First-principles data

According to BEEF-vdW, V_{N}^0 (next to 5 Sc and 1 Y) in monoclinic Y2Sc4InN7 in #12 (42-atom cell) has a calculated max. energy gap near EF of 0.787 eV and a calculated energy of the lowest unoccupied state relative to the highest occupied state of 0.000 eV. According to HISS, a free-standing 2D crystal of Pd2Se3 has a calculated max. energy gap near EF of 1.724 eV and a calculated energy of the lowest unoccupied state relative to the highest occupied state of 1.724 eV. According to DFT-PBEsol, SrCu2SiS4 in I-42m has a calculated max. energy gap near EF of 1.319 eV and a calculated energy of the lowest unoccupied state relative to the highest occupied state of 1.319 eV. As measured, SrCu2SiS4 (trigonal) has a band gap of 3.04 eV. At the DFT (LDA) level, La_{Ta} (site 1 of 2) in triclinic BiTaO4 (1 in 4) shows a calculated max. energy gap near EF of 1.744 eV and a calculated energy of the lowest unoccupied state relative to the highest occupied state of 1.204 eV. When undoped BiTaO4 (P-1) is measured, the band gap is 2.77 eV (powder, UV-visible diffuse reflectance). According to DFT (r2SCAN), S_{i}^0 in orthorhombic Mg2OS in #59 (32-atom cell) has a calculated max. energy gap near EF of 3.555 eV and a calculated energy of the lowest unoccupied state relative to the highest occupied state of 3.555 eV. According to AM05, Se_{i}^0 in trigonal CsKSeF6 in #149 (27-atom cell) has a calculated max. energy gap near EF of 2.744 eV and a calculated energy of the lowest unoccupied state relative to the highest occupied state of 0.032 eV. At the r²SCAN0 level, P_{Ga}^0 in monoclinic GaAlB2P4 in #8 (32-atom cell) shows a calculated max. energy gap near EF of 1.506 eV and a calculated energy of the lowest unoccupied state relative to the highest occupied state of 1.506 eV. At the hybrid DFT (HSE06) level, Al_{Cd} (next to 1 S and 3 Te) in rhombohedral MgCdSTe in #160 (1 in 8) shows a calculated max. energy gap near EF of 1.543 eV and a calculated energy of the lowest unoccupied state relative to the highest occupied state of 0.000 eV. According to DFT (LDA), hexagonal MgLa3AlS7 in #173 has a calculated max. energy gap near EF of 2.275 eV and a calculated energy of the lowest unoccupied state relative to the highest occupied state of 2.275 eV. According to r²SCAN+rVV10, Mg2ZnSn5O8 in Pmm2 has a calculated max. energy gap near EF of 1.220 eV and a calculated energy of the lowest unoccupied state relative to the highest occupied state of 1.220 eV. At the hybrid DFT (HSE06) level, Ge_{Ga} in wurtzite-derived β-CuGaO2 (1 in 8) shows a calculated max. energy gap near EF of 0.548 eV and a calculated energy of the lowest unoccupied state relative to the highest occupied state of 0.000 eV. In the lab, undoped CuGaO2 (Pna21) shows a band gap of 1.47 eV (powder, diffuse reflectance absorption edge). At the hybrid DFT (HSE06) level, Cd5S2Se3 in C2 shows a calculated max. energy gap near EF of 1.680 eV and a calculated energy of the lowest unoccupied state relative to the highest occupied state of 1.680 eV. At the hybrid DFT (HSE06) level, rhombohedral ordered AlP0.5Sb0.5 in #160 shows a calculated max. energy gap near EF of 1.035 eV and a calculated energy of the lowest unoccupied state relative to the highest occupied state of 1.035 eV. At the hybrid DFT (HSE06) level, beta-Ge3N4 in #176 shows a calculated max. energy gap near EF of 3.728 eV and a calculated energy of the lowest unoccupied state relative to the highest occupied state of 3.728 eV. According to mBJ, Ga_{Mg} in zinc blende MgTe (1 in 16) has a calculated max. energy gap near EF of 1.976 eV and a calculated energy of the lowest unoccupied state relative to the highest occupied state of 0.278 eV. When undoped MgTe (F-43m) is measured, the band gap is 3.5 eV (quoted in the Experimental column of Table 1). According to DFT (r2SCAN), Bi_{Cu} in rhombohedral ScCuO2 (1 in 7) has a calculated max. energy gap near EF of 0.788 eV and a calculated energy of the lowest unoccupied state relative to the highest occupied state of 0.296 eV. Experiment gives undoped ScCuO2 (3-layer polytype, R-3m) an optical gap of 3.88 eV (powder, UV-vis absorption spectra). At the r²SCAN+D4 level, tetragonal K2MgCl2I2 in #139 shows a calculated max. energy gap near EF of 4.398 eV and a calculated energy of the lowest unoccupied state relative to the highest occupied state of 4.398 eV. According to DFT (r2SCAN), Ag_{Mg} in MgSiO3 post-perovskite in #63 (1 in 12) has a calculated max. energy gap near EF of 4.396 eV and a calculated energy of the lowest unoccupied state relative to the highest occupied state of 0.642 eV. As measured, undoped MgSiO3 (enstatite, Pbca) has a band gap of 8.8 eV (300 K, normal-incidence specular reflectance). According to hybrid DFT (HSE06), As_{O} (6-fold site) in monoclinic Cs2CaCd2O4 in #12 (1 in 12) has a calculated max. energy gap near EF of 1.193 eV, a calculated energy of the lowest unoccupied state relative to the highest occupied state of 1.193 eV, a M_tot per cell of 1 μ_B and a maximum local spin moment of 0.447 μ_B. According to DFT (LDA), Mo substituting for Hg in cinnabar (HgS) in P3221 (1 in 12) (remark: doubtful: the moment doesn't fit the electron count, so bands are partly filled on this k-mesh) has a calculated max. energy gap near EF of 0.268 eV and a calculated energy of the lowest unoccupied state relative to the highest occupied state of 0.000 eV. In the lab, undoped HgS (red HgS, P3121) shows a band gap of 2.1 eV. According to DD-r²SCANH, Cr_{Sn} in pyrochlore La2Sn2O7 (1 in 8) has a calculated max. energy gap near EF of 3.644 eV, a calculated energy of the lowest unoccupied state relative to the highest occupied state of 3.644 eV, a M_tot per cell of 2 μ_B and a maximum local spin moment of 1.881 μ_B. In experiments on undoped La2Sn2O7 (cubic, Fd-3m), the optical gap is 3.93 eV (hydrothermal powder, 13 nm crystallites, from absorption edge, UV-vis diffuse reflectance). At the OFR2 level, Zn_{Tl} in MgTlF3 fluoroperovskite (1 in 8) shows a calculated max. energy gap near EF of 2.000 eV and a calculated energy of the lowest unoccupied state relative to the highest occupied state of 0.952 eV. According to hybrid DFT (HSE06), trigonal Ge2As2Te5 in #164 has a calculated max. energy gap near EF of 0.493 eV and a calculated energy of the lowest unoccupied state relative to the highest occupied state of 0.493 eV. According to HISS+SOC, Hf2TiO6 in P42/mnm has a calculated max. energy gap near EF of 5.189 eV and a calculated energy of the lowest unoccupied state relative to the highest occupied state of 5.189 eV.